{"compound": "ScAg5Si", "space_group": "P4/mmm", "method": "PET-MAD-S 1.6 (machine-learned potential)", "remark": "doubtful: it relaxed to a cell whose proportions differ from the given one's by over 8%", "E_form [eV/atom]": 0.08}
{"compound": "Zr3ScSb2", "space_group": "P-4m2", "method": "r2SCAN meta-GGA", "density ρ [g/cm3]": 6.909, "mean nearest-neighbour distance [Å]": 2.931, "mean interatomic distance between scandium and its 5 nearest neighbouring atoms [Å]": 2.907, "mean interatomic distance between zirconium and its 5 nearest neighbouring atoms [Å]": 2.960}
{"compound": "HfRu4Zn2Ge", "space_group": "P4/mmm", "method": "DFT (PBEsol)", "remark": "without LO-TO splitting", "highest-frequency Γ mode without LO–TO splitting [cm⁻¹]": 264}
{"compound": "CuC4N3", "space_group": "Ima2", "method": "HSE06+D3", "density ρ [g/cm3]": 2.166, "mean nearest-neighbour distance [Å]": 1.280, "cell parameter a [Å]": 7.753, "cell length b [Å]": 10.76, "c [Å]": 5.647, "⟨d⟩ from the Cu site to its 3 NNs [Å]": 1.912}
{"compound": "Ca2ThTeS3", "space_group": "Amm2", "method": "r2SCAN+D3(BJ)-ATM", "total (electronic + ionic) dielectric constant": 12.2}
{"compound": "InGa2As3", "space_group": "P63mc", "method": "PET-OMAD-S (machine-learned potential)", "orientation-averaged phonon thermal conductivity at 300 K [W/m·K]": 13.23, "300 K lattice thermal conductivity (LTC) transverse to the c axis [W/m·K]": 14.46, "phonon thermal conductivity along the c-axis at 300 K [W/m·K]": 10.77, "average lattice thermal conductivity of the isotopically pure crystal at 300 K [W/m·K]": 13.34}
{"compound": "Mg2IrAl3", "space_group": "P63/mmc", "method": "PET-OMat-S (machine-learned potential)", "volume per atom [Å³/atom]": 16.9}
{"compound": "MgCdVO4", "space_group": "Cm", "method": "DFT (PBEsol)", "remark": "without LO-TO splitting", "highest-frequency Γ mode without LO–TO splitting [cm⁻¹]": 717}
{"compound": "RbTlCu2I4", "space_group": "I222", "method": "r2SCAN meta-GGA", "volume per atom [Å³/atom]": 39.1}
{"compound": "MgMoO4", "space_group": "P21/c", "method": "r2SCAN meta-GGA", "frequency of the lowest Γ-point optical mode (negative values denote imaginary frequencies) [cm⁻¹]": 12.71}
{"compound": "FeAsTe", "space_group": "P21/c", "method": "DFT-LDA", "remark": "doubtful: it includes the strain energy of another functional's geometry", "E_form [eV/atom]": -0.40}
{"compound": "SrRu2GaAs", "space_group": "I4mm", "method": "PBEsol+DMFT", "largest local d moment surviving at long times in the paramagnet [Bohr magnetons]": 0.050, "largest equal-time local magnetic moment of any d shell [Bohr magnetons]": 1.444, "mass enhancement factor": 1.123}
{"compound": "CrCuSi2Te6", "space_group": "R3", "method": "optPBE-vdW", "remark": "doubtful: it includes the strain energy of another functional's geometry", "E_form [eV/atom]": -0.04}
{"compound": "K2TeCl4", "space_group": "I4/mmm", "method": "PET-MAD-S 1.6 (machine-learned potential)", "E_form [eV/atom]": -1.55}
{"compound": "Cs2KNaOAt2", "space_group": "Immm", "method": "HSE06 hybrid DFT", "calculated bandgap energy [eV]": 2.42}
{"compound": "Ba2YAuO6", "space_group": "Fm-3m", "method": "DFT-LDA", "E_form [eV/atom]": -2.53}
{"compound": "Ba9TeSe2", "space_group": "C2/m", "method": "DFT (PBEsol)", "mean interatomic distance between selenium and its 6 nearest neighbouring atoms [Å]": 3.224, "mean interatomic distance between tellurium and its 6 nearest neighbouring atoms [Å]": 3.367}
{"compound": "AgPbBrCl2", "space_group": "Pm", "method": "DFT (PBEsol)", "remark": "doubtful", "c [Å]": 7.155, "mean nearest-neighbour distance [Å]": 2.677, "average nearest-neighbor distance for bromine atoms [Å]": 2.822}
{"compound": "Si3GeO8", "space_group": "Pmmm", "method": "DFT (PBEsol)", "E_form [eV/atom]": -2.50}
{"compound": "CdHfN2", "space_group": "I-42d", "method": "DFT (PBEsol)", "calculated bandgap energy [eV]": 1.44}
{"compound": "BaMgPH", "space_group": "P3m1", "method": "PET-OMat-S (machine-learned potential)", "Hill shear modulus [GPa]": 26.09, "VRH Young's modulus [GPa]": 63.94, "elastic stiffness constant C11 [GPa]": 96.90, "elastic stiffness constant C12 [GPa]": 43.16, "elastic stiffness constant C13 [GPa]": 21.17, "elastic stiffness constant C33 [GPa]": 36.82}
{"compound": "CaSnS2", "space_group": "P4/mmm", "system": "-1.5% biaxial strain parallel to (001)", "method": "B3LYP", "strain energy [meV atom⁻¹]": 5.306, "half-trace of the in-plane stress tensor (compression negative) [GPa]": -2.148}
{"compound": "Cd5ZnSe2S2Te2", "space_group": "Cm", "method": "r2SCAN meta-GGA", "direction-averaged hole mass m_h (harmonic mean) [m_0]": 0.313, "maximum phonon frequency at Γ (simulation cell) [cm⁻¹]": 286.8, "formation energy referenced to the Cm phases of Cd5ZnSe4Te2 and Cd5ZnS4Te2 [meV atom⁻¹]": -0.154}
{"compound": "BaPdCdGa", "space_group": "R3m", "system": "[0001] axis strained uniaxially by -1%", "method": "r2SCAN meta-GGA", "density of electronic states g(E) within roughly 0.2 eV on either side of the Fermi level [states/eV per atom]": 0.576, "mean Fermi velocity ⟨v_F⟩ [10⁵ m/s]": 5.031, "strain energy [meV atom⁻¹]": 0.406, "σ_uniaxial (tensile > 0) [GPa]": -0.412}
{"compound": "Pt5Au", "space_group": "P4/mmm", "system": "-1.2% biaxial strain parallel to (001)", "method": "HSE12", "remark": "doubtful", "strain energy [meV atom⁻¹]": 2.465}
{"compound": "wurtzite-derived Mg2PN3", "system": "[001] axis strained uniaxially by -1%", "method": "DFT (PBEsol)", "volume per atom [Å³/atom]": 10.8, "measured": "unstrained Mg2PN3 (Cmc21): volume = 10.87 Å³/atom (diffraction)"}
{"compound": "Al3PNSb", "space_group": "P3m1", "method": "r2SCAN meta-GGA", "volume per atom [Å³/atom]": 19.3}
{"compound": "HfSiC2", "space_group": "P3m1", "system": "[0001] axis strained uniaxially by -1%", "method": "OFR2", "strain energy [meV atom⁻¹]": 0.711, "σ_uniaxial (tensile > 0) [GPa]": -1.600}
{"compound": "LaTi2Ga2", "space_group": "I4/mmm", "method": "LAK", "calculated bandgap energy [eV]": 0.00}
{"compound": "La4PAsSb2", "space_group": "P2/m", "system": "[001] axis strained uniaxially by -0.5%", "method": "HSE06 hybrid DFT", "calculated bandgap energy [eV]": 0.00}
{"compound": "SrMg2P2O8", "space_group": "R-3", "method": "DFT (PBEsol)", "total (electronic + ionic) dielectric constant": 13.1}
{"compound": "Ga2Al2N3P", "space_group": "Cm", "method": "MACE-MPA-0 (machine-learned potential)", "Hill shear modulus [GPa]": 63.69, "VRH Young's modulus [GPa]": 162.5, "Hill-averaged Poisson ratio": 0.276, "Vickers hardness (empirical model) [GPa]": 9.617, "polycrystalline P-wave velocity [km s⁻¹]": 7.075, "shear sound speed (polycrystalline) [km s⁻¹]": 3.938}